Fe4YBaO7 in P2_1 / HSE06 / maximum absolute site-projected moment within Fe spheres 3.75 μB / maximum absolute site-projected moment within O spheres 0.20 μB
AlSnIrO6 in P-31c / HSE06 / maximum absolute site-projected moment within Ir spheres 0.87 μB / maximum absolute site-projected moment within O spheres 0.13 μB
In2TiCl5 in Cm / HSE06 / maximum absolute site-projected moment within Ti spheres 0.80 μB
VMg4N4 in P-1 / HSE06 / maximum absolute site-projected moment within V spheres 0.67 μB
SrPd2F8 in C2/m / HSE06 / maximum absolute site-projected moment within Pd spheres 0.61 μB
Mn4MgO8 in R-3m / HSE06 / maximum absolute site-projected moment within Mn spheres 4.17 μB
RbO8 in C2/m / HSE06 / maximum absolute site-projected moment within O spheres 0.54 μB
Mo2CaO4 in Pmmn / HSE06 / maximum absolute site-projected moment within Mo spheres 1.56 μB
IrRbCsF6 in P312 / HSE06 / maximum absolute site-projected moment within Ir spheres 0.55 μB
V3O4F2 in P21 / HSE06 / maximum absolute site-projected moment within V spheres 1.49 μB
CuSr2F8 in P-1 / HSE06 / maximum absolute site-projected moment within F spheres 0.48 μB
MgMn2I6 in C2/m / HSE06 / maximum absolute site-projected moment within Mn spheres 4.63 μB
Sr2PtSbO6 in C2/m / HSE06 / maximum absolute site-projected moment within Pt spheres 0.46 μB
V2PdTe6 in C2/m / HSE06 / maximum absolute site-projected moment within V spheres 1.31 μB / maximum absolute site-projected moment within Te spheres 0.13 μB
Zn2VO9P2 in I4cm / HSE06 / maximum absolute site-projected moment within V spheres 0.71 μB / maximum absolute site-projected moment within O spheres 0.12 μB [lab value: ordered moment = 0.66 μB (for V, 1.5 K, neutron powder diffraction)]
Fe4SrO8 in P-1 / HSE06 / maximum absolute site-projected moment within Fe spheres 4.05 μB / maximum absolute site-projected moment within O spheres 0.18 μB
CdMnIn2Cl6 in R-3 / HSE06 / maximum absolute site-projected moment within Mn spheres 4.47 μB
CoNaBr3 in Ama2 / HSE06 / maximum absolute site-projected moment within Co spheres 2.61 μB
CuCrV4O12 in C2 / HSE06 / maximum absolute site-projected moment within Cr spheres 2.41 μB
V2CaO4 in P1 / HSE06 / maximum absolute site-projected moment within V spheres 1.52 μB [lab value: V2CaO4 (monoclinic distorted CaFe2O4-type, P21/c): ordered moment = 1.01 μB (single crystal, for V, 6 K, single-crystal neutron diffraction)]
MoTl3Br2Cl6 in P-1 / HSE06 / maximum absolute site-projected moment within Mo spheres 2.04 μB
CuCoF5 in C2/c / HSE06 / maximum absolute site-projected moment within Co spheres 3.18 μB / maximum absolute site-projected moment within Cu spheres 0.80 μB
Co2Ti3Sb(PO4)6 in P1 / HSE06 / maximum absolute site-projected moment within Co spheres 2.69 μB / maximum absolute site-projected moment within Ti spheres 0.70 μB
UCsCl6 in R-3m / HSE06 / maximum absolute site-projected moment within U spheres 1.06 μB